PET-OMat-S (machine-learned potential) predicts that neutral H_i in Al3GaN4 (P-43m) (32-site supercell, all Δμ = 0 relative to the elemental phases) has a defect formation energy of 1.7 eV.

AM05 gives the (001) surface of TiAu2 (I4/mmm) (4.2 Å film) a density of states within about 0.2 eV of the Fermi energy of 1.235 states/eV per atom, a spin polarization P close to the Fermi level of 31.38 % and a largest atomic spin magnetic moment of 0.777 Bohr magnetons.

PBE predicts that a sheet of PbSe (Cmcm) (2 layers) has an ionization potential (IP) of 4.4 eV.

LDA gives IrMo(11-20) (P-6m2) (4.1 Å thick) a surface energy γ of 3.4 J m-2.

PET-OMat-S (machine-learned potential) gives Si4Ge3C (P-43m) an aggregate shear-wave velocity VS of 3.624 km s⁻¹ and a Debye temperature derived from elastic moduli of 454.3 K.

r2SCAN+rVV10 predicts that Pb3S2Se (I4/mmm) has a calculated maximum gap around the Fermi energy of 0.534 eV and a calculated occupied-unoccupied gap of 0.534 eV.

PBE+D3(BJ) gives P_S in Pt2SSe2Te (P3m1) (substituted fraction x = 1/4) a density of states within about 0.4 eV of the Fermi energy of 0.283 states/eV per atom.

PBE predicts that Si3Ge (Cc) has a density of states within about 0.4 eV of the Fermi energy of 0.132 states/eV per atom and a mixing energy relative to Si and Ge in the Ia-3 structure of 16.89 meV/atom.

MACE-MPA-0 (machine-learned potential) gives a 2D sheet of FeSe (P4/nmm) (1 ML) (remark: doubtful: it includes the strain energy of another functional's geometry) a formation energy of -0.2 eV per atom.

PET-OMat-S+D3(BJ) (machine-learned potential) gives Al2GaN3 (P3m1) a cell volume per atom of 11 A^3/atom.

PBE gives neutral Vac_Fe in marcasite-type FeSe2 (Pnnm) (24 atoms/cell) (remark: doubtful) an average outward relaxation of the first-neighbor shell around the defect of 0.040 Å and a greatest distance moved by any host atom of 0.068 Å.

PBEsol+D3(BJ) predicts that Cd2AsCl(11-20) (P3m1) (8.9 Å thick) has an ionization potential (IP) of 5.1 eV.

PBE predicts that Pd2TeS3 (P21) has a formation energy of -0.1 eV per atom.

PBE predicts that the (100) surface of Zr2Au (I4/mmm) (5.0 Å film) has a density of states within about 0.2 eV of the Fermi energy of 1.419 states/eV per atom.

r2SCAN predicts that a neutral H interstitial in Ge3SiO8 (C2/m) (36-atom cell, from the pure elements) has a defect formation energy of 2.9 eV.

PBE predicts that neutral Se_S (site 2 of 7) in W3NbS7Se (P3m1) (36-site supercell, all Δμ = 0 relative to the elemental phases) (remark: doubtful: it includes the strain energy of another functional's geometry) has a defect formation energy of 0.5 eV.

r2SCAN predicts that Ga_Cd in Zn2CdMgS4 (P3m1) (substituted fraction x = 1/4) has a cell length a of 3.923 Å, a cell parameter along the c axis of 13.00 Å, an average distance from the dopant site to its 4 nearest neighbors of 2.430 Å and a lattice volume change on a per-atom basis of -0.407 %.

SevenNet-0 (machine-learned potential) predicts that Ga3Zr(100) (I4/mmm) (7.7 Å thick) has a surface energy γ of 1.2 J m-2.

r2SCAN+rVV10 predicts that Pd2LaGe2(100) (I4/mmm) (8.7 Å thick) has a density of states within about 0.2 eV of the Fermi energy of 0.581 states/eV per atom.

r2SCAN predicts that a neutral Cu interstitial in La2Y2Lu2O9 (P3m1) (45-atom cell, from the pure elements) (remark: doubtful: it includes the strain energy of another functional's geometry) has a defect formation energy of 4.0 eV.

rSCAN gives SiGe (R-3m) (remark: doubtful: it includes the strain energy of another functional's geometry) a formation energy of 0.0 eV per atom.

PBEsol gives Ti2SrBaO6 (P4/mmm) a cell volume per atom of 12 A^3/atom.

Stillinger-Weber (force field) predicts that zinc blende CdTe has a cell volume per atom of 34 A^3/atom. As measured, CdTe (F-43m) has a volume of 34.01 Å³/atom (diffraction).

MACE-MPA-0 (machine-learned potential) predicts that Ta2LiNaO6 (R3) has an aggregate shear-wave velocity VS of 3.197 km s⁻¹ and a Debye temperature derived from elastic moduli of 463.8 K.

PBEsol gives the (010) surface of HfZrTiN3 (Imm2) (4.4 Å film) a work function Φ of 2.7 eV.

HSEsol gives InScN2(110) (P4/mmm) (9.1 Å thick) an electron affinity χ of 3.4 eV.

HSE06@PBE gives Ga_Sn in SnF2 (P41212) (substituted fraction x = 1/8) (remark: doubtful) a calculated maximum gap around the Fermi energy of 1.737 eV.

PBEsol predicts that Ge substituting for Ga in Li2AuGa (F-43m) (1 in 8) has a density of states within about 0.4 eV of the Fermi energy of 0.297 states/eV per atom.

PBEsol predicts that WTaN2(100) (Imm2) (7.3 Å thick) has a work function Φ of 4.6 eV.

MACE-MPA-0 (machine-learned potential) gives Bi3AsAl4O12 (R3m) a K0 of 111 GPa.

optB88-vdW gives the (11-20) surface of SrHfSbBi (R3m) (8.5 Å film) (remark: doubtful: the gap is so narrow that the bands may be crossed or inverted) a calculated bandgap energy of 0.1 eV.

EAM (force field) gives CuAl3 (Pm-3m) a cell volume per atom of 14 A^3/atom.